Simulation summary

Q: What does HSE give for rhombohedral Cr<sub>3</sub>Mg<sub>16</sub>S<sub>19</sub> (R-3m)?
A: The theoretical band gap is 1.2 eV.

Q: What does r²SCAN give for hexagonal BeZr<sub>4</sub>B<sub>7</sub> (P-6m2)?
A: The theoretical band gap is 0.0 eV.

Q: What does r²SCAN+rVV10 give for monoclinic SnGaCsS<sub>4</sub> (P2/c)?
A: The theoretical band gap is 1.7 eV.
In the lab, SnGaCsS4 (α, orthorhombic) shows a band gap of 3.07 eV.

Task: estimate the HSE result for tetragonal ordered Ba<sub>2.5</sub>Sr<sub>0.5</sub>TeO<sub>6</sub> (I4<sub>1</sub>/a).
Answer: theoretical band gap 5.2 eV

Task: estimate the HSE result for orthorhombic Mg<sub>2</sub>Si<sub>5</sub>O<sub>12</sub> (I222).
Answer: theoretical band gap 6.8 eV

Q: What does HSE give for rhombohedral IrRhSe<sub>3</sub> (R3c)?
A: The theoretical band gap is 0.6 eV.

Task: estimate the DD-r²SCANH result for tetragonal vanadia (V<sub>2</sub>O<sub>5</sub>) (P4).
Answer: theoretical band gap 3.0 eV
Experimentally, V2O5 (orthorhombic, Pmmn) has an optical gap of 2.2 eV (single crystal, optical absorption edge).

Task: estimate the HSE result for monoclinic PdFeCa<sub>2</sub>H<sub>6</sub> (C2/m).
Answer: theoretical band gap 1.7 eV

Q: What does r²SCAN give for rhombohedral Rh<sub>3</sub>CrO<sub>6</sub> (R-3)?
A: The theoretical band gap is 1.4 eV.

Q: What does HSE give for Zr3TiO8 (I-42m)?
A: The theoretical band gap is 5.2 eV.

Q: What does DD-RSH-CAM with spin-orbit coupling give for orthorhombic cadmium metastannate (CdSnO<sub>3</sub>) (Pnma)?
A: The theoretical band gap is 3.5 eV.
When it is measured, the optical gap is 3.0 eV (at an unstated temperature).

Q: What does r²SCAN+U give for Cs4KNiO4 (Pbca)?
A: The theoretical band gap is 1.6 eV.

Task: estimate the r²SCAN+rVV10 result for rhombohedral LaTlS<sub>2</sub> (R-3m).
Answer: theoretical band gap 2.2 eV

Task: estimate the r²SCAN result for orthorhombic ruthenium disulphide (RuS<sub>2</sub>) (Pbca).
Answer: theoretical band gap 1.4 eV
When RuS2 (Pa-3) is measured, the band gap is 1.4 eV.

Q: What does r²SCAN give for NbTcGa2Al8 (P312)?
A: The theoretical band gap is 0.0 eV.

Task: estimate the HSE result for monoclinic Ir<sub>2</sub>SnSrO<sub>6</sub> (C2/m).
Answer: theoretical band gap 3.1 eV

Task: estimate the r²SCAN result for orthorhombic BeNiP (Pnma).
Answer: theoretical band gap 0.0 eV

Task: estimate the HSE result for MgSb2O6 (P42/mnm).
Answer: theoretical band gap 3.2 eV
As measured, it has a band gap of 4.05 eV (powder, UV-vis diffuse reflectance).

Task: estimate the r²SCAN result for hexagonal Al<sub>6</sub>GaSb<sub>7</sub> (P6<sub>3</sub>).
Answer: theoretical band gap 1.2 eV

Q: What does HSE give for KBeP (Pnma)?
A: The theoretical band gap is 2.8 eV.

Q: What does r²SCAN+D4 give for orthorhombic GeSeS (Pmmn)?
A: The theoretical band gap is 0.4 eV.

Q: What does HSE give for rhombohedral SnPtSe (R3)?
A: The theoretical band gap is 0.9 eV.

Task: estimate the HSE result for trigonal GaZnCaSi<sub>5</sub>As<sub>2</sub> (P-3m1).
Answer: theoretical band gap 1.0 eV

Task: estimate the B3LYP result for tetragonal LiAlC<sub>2</sub>N<sub>4</sub> (P4<sub>2</sub>/nnm).
Answer: theoretical band gap 5.4 eV